Formula & Symmetry & System & lab value & Theory & Remark & Result \\
\hline
titanium diselenide & P6$_{3}$mc, #186 & - & - & rev-vdW-DF2 & - & density of states within about 0.2 eV of the Fermi level 0.347 states/eV per atom \\
CaSnC$_{2}$O$_{6}$ & R-3, #148 & +3% isotropic strain within the (0001) plane & - & DFT-LDA & - & volume 12.6 Å³/atom \\
TiCr2NbO8 & C222 & at 4.5 GPa & - & v2-sregTM & - & net magnetic moment 0.42 μB/atom \\
CsSn$_{2}$Br$_{5}$ & I4/mcm, #140 & under uniaxial strain of -3% in the [110] direction & unstrained CsSn2Br5 (I4/mcm): volume = 34.36 Å³/atom (diffraction) & CHGNet 0.3.0 (machine-learned potential) & - & volume 38.1 Å³/atom \\
Sr$_{2}$HfNbSe$_{6}$ & P4/mmm, #123 & - & - & r2SCAN+rVV10 & doubtful: it includes the strain energy of another functional's geometry & formation energy -1.46 eV/atom \\
CH$_{4}$N$_{2}$Se & P-42$_{1}$m, #113 & +3% isotropic strain within the (001) plane & - & r2SCAN+D4 & doubtful & hole mass (harmonic mean over directions) 2.452 m_e \\
CaGaSbS & R3m, #160 & - & - & DFT-LDA & doubtful & hole mass (harmonic mean over directions) 0.135 m_e \\
Nb$_{3}$Ru$_{4}$Al & R-3m, #166 & - & - & HSE06 hybrid DFT & - & bulk modulus 262 GPa \\
6R-TaS2 & R3m & +2.4% shear strain between [11-20] and [0001] & - & r2SCAN+D3(BJ) & - & density of states within about 0.2 eV of the Fermi level 0.563 states/eV per atom; energy relative to the unstrained cell 0.546 meV/atom; shear stress 0.388 GPa \\
Ta$_{7}$Cu$_{6}$ & R-3m, #166 & - & - & PET-MAD-S 1.6 (machine-learned potential) & - & lowest optical phonon at the zone centre (negative if imaginary) 66.75 cm⁻¹ \\
Y2Ru3Cu & R-3m & +2.4% biaxial strain in the (0001) plane & - & DFT (PBEsol) & - & volume 17.3 Å³/atom \\
monoclinic benzene (C$_{6}$H$_{6}$) & - & under 1.5 GPa & - & DFT-LDA & without LO-TO splitting & highest zone-center phonon frequency 3078 cm-1 \\
CsRb$_{2}$MnO$_{4}$ & I-42m, #121 & under 1 GPa & - & HSE06 hybrid DFT & - & net magnetic moment 0.25 μB/atom \\
SnSi2C2 & R3m & - & - & r2SCAN+rVV10 & - & density of states within about 0.2 eV of the Fermi level 0.112 states/eV per atom \\
Al$_{2}$LuYO$_{6}$ & P4/mmm, no. 123 & - & - & r2SCAN meta-GGA & - & formation energy -3.46 eV/atom \\
Co$_{2}$AlPb$_{2}$ & P-3m1, #164 & - & - & MACE-MPA-0 (machine-learned potential) & - & lowest optical phonon at the zone centre (negative if imaginary) 53.46 cm⁻¹ \\
MnRhCoGe & F-43m, #216 & under uniaxial strain of +2% in the [111] direction & - & DFT (PBEsol) & - & volume 12.6 Å³/atom \\
InAsSSe₂ & P3m1, trigonal & - & - & r2SCAN+rVV10 & - & density 5.398 g/cm³; mean distance to the nearest neighbour 2.650 Å; lattice constant a 3.823 Å; lattice constant c 9.230 Å; mean distance from the As site to its 6 nearest neighbours 2.690 Å \\
K4InBrCl4 & Cm & -1.2% biaxial strain in the (001) plane & - & CHGNet 0.3.0 (machine-learned potential) & - & energy relative to the unstrained cell 0.741 meV/atom; mean in-plane stress, positive in tension -0.288 GPa \\
ScTiNi4Al2 & P-6m2 & - & - & TM & - & volume 13.6 Å³/atom \\
Ba$_{2}$PtPdSn$_{4}$ & Amm2, #38 & - & - & r2SCAN meta-GGA & - & formation energy -0.78 eV/atom \\
HfWO5 & Pm & - & - & HSE06@PBE & - & calculated band gap 3.21 eV \\
HfTiMoPd & P4mm & +3.6% biaxial strain in the (001) plane & - & GAM & - & density of states within about 0.2 eV of the Fermi level 0.830 states/eV per atom; mean Fermi velocity 3.419 10⁵ m/s; energy relative to the unstrained cell 35.84 meV/atom; mean in-plane stress, positive in tension 9.186 GPa \\
C$_{6}$H$_{6}$O$_{7}$ & P2$_{1}$2$_{1}$2$_{1}$, #19 & under 1.5 GPa & C6H6O7 (P212121) at ambient pressure: volume = 9.64 Å³/atom (292 K, diffraction) & r2SCAN+D3(BJ) & - & volume 8.6 Å³/atom \\